DFT-PBE gives Nb$_{4}$Mo$_{2}$C$_{3}$N$_{3}$ (No. 156) a density ρ of 8.361 g/cm³, a mean NN distance of 2.181 Å, a unit cell dimension a of 2.986 Å, a lattice constant c of 16.50 Å and a mean bond length between the Mo site and its 6 nearest neighbours of 2.176 Å.

DFT-PBE predicts that Hg$_{2}$Zn$_{2}$S$_{3}$Se (No. 25) (uniaxial [100] strain of +0.8%) (remark: doubtful: the gap is so narrow that the bands may be inverted) has an effective mass of electrons of 0.04 m_e.

SevenNet-0 (machine-learned potential) gives Zn$_{3}$SeTe$_{2}$ (No. 119) a lowest zone-center optical phonon frequency (negative if imaginary) of 49.99 cm⁻¹.

HSE06@PBE gives Ba$_{3}$AsPO$_{8}$ (No. 160) (uniaxial [0001] strain of +3%) a calculated E$_{g}$ (direct) of 6.473 eV.

DFT-PBEsol predicts that ZnSiN$_{2}$ (No. 166) has a calculated VBM–CBM gap of 2.2 eV.

DFT-PBEsol predicts that GaIn$_{2}$As$_{3}$ (No. 119) has a density ρ of 5.509 g/cm³, a mean NN distance of 2.555 Å, a unit cell dimension a of 4.201 Å, a lattice constant c of 17.90 Å and a mean bond length between the As site and its 4 nearest neighbours of 2.578 Å.

DFT (r2SCAN) gives V$_{2}$Ga$_{3}$As$_{3}$ (No. 155) a magnetization M of 0.4 μB/atom.

DFT-PBE predicts that TiZr$_{2}$Pb$_{3}$O$_{9}$ (No. 38) has a hole conductivity effective mass (directional harmonic mean) of 0.588 m_e.

MACE-MPA-0 (machine-learned potential) predicts that InSc$_{3}$N$_{4}$ (No. 47) has a mean atomic volume of 12 Å3/atom.

DFT-PBE predicts that SnSiO$_{4}$ (No. 113) has an E$_{f}$ of -2.0 eV/atom.

DFT-PBEsol predicts that Ga$_{2}$SbAs (No. 156) (P3m1 atomic arrangement with 50% mixed pairs) has a mean atomic volume of 26 Å3/atom.

DFT-PBEsol predicts that a sheet of CoCrCl6 (+4% uniaxial strain along a shortest lattice vector, other dimensions held) has a maximum site-projected spin moment of 2.641 μ_B, an elastic strain energy of 6.564 meV/atom and a σ$_{2D}$ (uniaxial, tensile positive) of 1.542 N/m.

hybrid DFT (HSE06) gives Y$_{2}$LuLaO$_{6}$ (No. 6) (ε = -3% along [010], all other strain components zero) a calculated VBM–CBM gap of 5.4 eV.

DFT-PBEsol predicts that AgCu5Sb2 (Amm2) (remark: doubtful: it relaxed to a cell whose proportions differ from the given one's by over 8%) has a mean atomic volume of 15 Å3/atom.

DFT-PBE gives Mn3SnC (Pm-3m) (on the lattice of Mn3GeC) a mean density of states in a window of roughly ±0.2 eV centred on E$_{F}$ of 0.686 states/eV per atom, a spin polarisation near the Fermi level of -39.09 % and a maximum site-projected spin moment of 0.992 μ_B. Experimentally, unstrained Mn3SnC (cubic antiperovskite, Pm-3m) has an ordered moment of 2.4 μB (powder, for Mn, neutron diffraction).

DFT-PBE gives FeLi$_{2}$Te$_{2}$ (No. 115) (remark: not the ground state) a spin polarisation near the Fermi level of -97.52 % and a maximum site-projected spin moment of 3.329 μ_B.